{"formula": "(0001)-oriented Ca₄Bi₉CdSbO₃₀ surface", "sg": "P3, No. 143", "xc": "HSE06, as a correction to r2SCAN", "HSE06 ionization potential [eV]": 8.88, "depth of the HSE06 conduction band minimum below the vacuum level [eV]": 6.11}
{"formula": "Ca39RuO40", "sg": "P4/m", "xc": "HSE06", "calculated VBM–CBM gap [eV]": 3.71}
{"formula": "Cu₁₅Sn₁₆I", "sg": "R3̄m, No. 166", "xc": "r2SCAN+rVV10", "magnetization M [μB/atom]": 0.00}
{"formula": "(110)-oriented Co₁₄Al surface", "sg": "P4₂/mnm, No. 136", "xc": "r²SCAN", "specific surface energy [J m⁻²]": 2.25}
{"formula": "La7MgMn4Fe3O24", "sg": "R3", "xc": "r2SCAN+U", "largest atomic magnetic moment [μB]": 3.87, "magnetic polarization J [T]": 0.68, "energy of the lowest non-ferromagnetic order relative to the ferromagnetic state [meV per magnetic atom]": 2}
{"formula": "La3Pd4H12", "sg": "Im-3m", "case": "interstitial He", "xc": "r²SCAN", "binding energy of a single interstitial He atom [eV]": -0.16, "volume change on inserting one He atom [Å3]": 1.0, "difference in total cell magnetic moment (with minus without one interstitial He atom) [μB]": 0.00}
{"formula": "(110)-oriented cubic double perovskite Ba₂YBiO₆ surface", "xc": "r²SCAN", "specific surface energy [J m⁻²]": 1.19}
{"formula": "(211)-oriented Bi₂MgTe₄ surface", "sg": "Fd3̄m, No. 227", "xc": "r2SCAN+rVV10", "specific surface energy [J m⁻²]": 0.41}
{"formula": "Na2LuScO4", "sg": "C2/m", "case": "(31-1) surface", "xc": "r2SCAN+rVV10", "specific surface energy [J m⁻²]": 1.01}
{"formula": "CdBe₃S₄", "sg": "P2₁, No. 4", "case": "phosphorus at the sulfur position", "xc": "the study of a defect (r2SCAN+rVV10, against HSE06's band edges, with one trapped carrier's self-interaction removed)", "energy of formation of the defect with the Fermi energy at the gap centre, in the growth limit that favours it [eV]": 0.68}
{"formula": "CsInS₂", "sg": "I4/mcm, No. 140", "xc": "r2SCAN+rVV10", "calculated smallest direct gap [eV]": 2.62}
{"formula": "Ni₅RuAl₃Te", "sg": "P4/nmm, No. 129", "xc": "HSE06", "volume [A^3/atom]": 14.9}
{"formula": "CaPd2Ga2", "sg": "I4/mmm", "case": "pH: 7", "xc": "a Pourbaix diagram (r2SCAN, with tabulated energies of ions and oxides)", "thermodynamic driving force for aqueous decomposition at pH 7 and a potential of 1.23 V [eV per atom]": 3.23, "proportion of atoms other than O and H forming aqueous or gaseous species at 1.23 V and pH 7 [%]": 20, "V(O-containing solid products)/V(parent) at pH 7, E = 1.23 V": 1.1}
{"formula": "RbKBi(BO₃)(CO₃)", "sg": "R3̄m, No. 166", "xc": "r2SCAN+rVV10, without spin-orbit coupling, averaged at 300 K, over all directions", "direction-averaged hole mass [m_0]": 2.31}
{"formula": "Sn₄W₄O₁₇", "sg": "P1, No. 1", "xc": "r2SCAN+U", "magnetization M [μB/atom]": 0.00}
{"formula": "Ac3Cu4Si4", "sg": "P-4m2", "xc": "r²SCAN", "enthalpy of formation [eV per atom]": -0.55}
{"formula": "ordered Cs₂Na₀.₂₅Li₀.₇₅Ge₃As", "sg": "R3, No. 146", "xc": "r²SCAN", "enthalpy of formation [eV per atom]": -0.39}
{"formula": "WNi₁₂Sn₂Te₂", "sg": "Amm2, No. 38", "xc": "PBEsol", "bulk elastic modulus [GPa]": 89}
{"formula": "PbCeSi2O8", "sg": "I-4m2", "xc": "HSE06", "calculated VBM–CBM gap [eV]": 2.19}
{"formula": "ordered In₀.₂₅Al₀.₇₅Sb", "sg": "I4̄2m, No. 121", "xc": "diffusion Monte Carlo on cohesion (with LDA's fixed nodes)", "DMC cohesive energy [eV per atom]": 3.20}
{"formula": "MnCo₃Si₄", "sg": "R3, No. 146", "xc": "r²SCAN", "volume [A^3/atom]": 10.8}
{"formula": "TlNbO₃", "sg": "Amm2, No. 38", "xc": "r²SCAN", "magnetization M [μB/atom]": 0.00}
{"formula": "Zr₂TeO₆", "sg": "P2₁/c, No. 14", "xc": "r²SCAN", "enthalpy of formation [eV per atom]": -2.80}
{"formula": "Tm₂Hf₂O₇", "sg": "P1, No. 1", "xc": "HSE06", "enthalpy of formation [eV per atom]": -3.71}
{"formula": "NbMo₂O₈", "sg": "P2₁/m, No. 11", "xc": "r2SCAN+rVV10", "remark": "the magnetic order is undecided", "magnetization M [μB/atom]": 0.00}
{"formula": "Ac₄Co₃WO₁₂", "sg": "P2₁/c, No. 14", "xc": "r2SCAN+U", "magnetization M [μB/atom]": 0.00}
{"formula": "C40 WAl₂", "xc": "HSE06", "crystal density [g/cc]": 8.67, "decomposition energy ΔE_d (compound minus competing phases) [meV per atom]": 190}
{"formula": "CrAlB4", "sg": "P6/mmm", "xc": "r²SCAN", "bulk elastic modulus [GPa]": 193}
{"formula": "EuW18S35", "sg": "P3m1", "xc": "r2SCAN+rVV10", "largest atomic magnetic moment [μB]": 6.87, "magnetic polarization J [T]": 0.00}
{"formula": "Co₃NiPt₅", "sg": "Imm2, No. 44", "xc": "r²SCAN", "volume [A^3/atom]": 13.6}
{"formula": "TaNi", "sg": "Pmma, No. 51", "xc": "r²SCAN", "volume [A^3/atom]": 14.1}
{"formula": "ordered Ge₀.₅Si₀.₅", "sg": "P3̄m1, No. 164", "xc": "HSE06", "calculated smallest direct gap [eV]": 0.75, "bandgap calculated with spin–orbit coupling (SOC) [eV]": 0.64, "experiment": "Ge0.5Si0.5 (alloy, amorphous): optical gap = 1.43 eV (film, hydrogenated a-Si,Ge:H, about 50 at.% Ge, magnetron sputtered, Tauc plot)"}